Calculated properties

crystal, space group, case, functional, atomic volume [Å³/atom], expt.
ScZr2N3, Immm, -, DFT-r2SCAN, 11.8, -
PdIn, Pm-3m, -0.8% uniaxial strain along [110], SevenNet-l3i5 (machine-learned potential), 18.1, -
Fe2PdPtNi4B4, "Amm2, orthorhombic", -, DFT-r2SCAN, 9.7, -
YNbSe4, C2/c, +2% biaxial strain in the (010) plane, PET-MAD-S 1.6 (machine-learned potential), 25.5, -
NbRhPb, "F-43m, cubic", -, PET-OMat-S (machine-learned potential), 20.8, -
Ru2Al3, "I4/mmm, tetragonal", -, r2SCAN+rVV10+SOC, 13.4, -
MgInIBrCl, "Pmmm, orthorhombic", -, DFT-HSE06, 30.8, -
Sr2Ni2In5Sn, "C2, monoclinic", -, DFT-PBEsol, 23.7, -
CuScBiCrO6, "Cm, monoclinic", -, DFT-r2SCAN, 11.4, -
VSi, "P213, cubic", -, LAK, 13.3, -
YFe2Ga2C, "P4/mmm, tetragonal", -, DFT (LDA), 12.9, -
Nb8AsP7, "Cmm2, orthorhombic", at 6 GPa, N12, 14.9, -
Mn5Pt, "Cmmm, orthorhombic", -, PET-OMat-S (machine-learned potential), 12.9, -
Sb2OSTe, C2/m, -, HSE06+D3(BJ), 22.9, -
In4Al2NP5, "Pm, monoclinic", -, MACE-MPA-0 (machine-learned potential), 22.4, -
SrCaSb4, P-1, +1% biaxial strain in the (001) plane, DFT-r2SCAN, 31.4, -
BaSr3Pd4Ag2, "C2, monoclinic", -, PET-OMAD-S (machine-learned potential), 24.0, -
CdZnSn2As4, "I-4, tetragonal", at 1.5 GPa, DFT-PBEsol, 25.8, -
YHfB4, "P6/mmm, hexagonal", -, DFT-HSE06, 10.8, -
Ca2AlIn3O8, "Pm, monoclinic", -, DFT (LDA), 12.7, -
RbO2Cl, "Cmcm, orthorhombic", under biaxial strain of -0.5% in the (001) plane, DFT (LDA), 18.1, -
Sc3As2S, "Immm, orthorhombic", -, HISS, 19.4, -
InAl2P2Sb, "Imm2, orthorhombic", -, PET-OMat-S+D3(BJ) (machine-learned potential), 24.3, -
MgHgZnSe3, "P3m1, trigonal", under biaxial strain of -2% in the (11-20) plane, DFT-PBEsol, 25.2, -
Na3As-type Na3P, -, -, TPSSh, 23.6, "volume = 23.32 Å³/atom (165 K, diffraction)"
Sr4Br7Cl, "Pm, monoclinic", -, DFT (LDA), 31.3, -
Zn3STe2, "Imm2, orthorhombic", -, PET-MAD-S 1.6 (machine-learned potential), 25.2, -
Zn3InSnSe2, R-3m, -, DFT-r2SCAN, 20.5, -
CSi3, Cmcm, -, PET-OMat-S (machine-learned potential), 15.0, -
Li10N3Br, "P-6m2, hexagonal", under biaxial strain of +2% in the (0001) plane, DFT-PBEsol, 13.3, -
As2Se3, "C2/m, monoclinic", -, SevenNet-0+D3(BJ) (machine-learned potential), 23.2, volume = 23.13 Å³/atom (diffraction)
ZnBr2, "P-3m1, trigonal", -, BEEF-vdW, 28.0, ZnBr2 (I41/acd): volume = 29.42 Å³/atom (diffraction)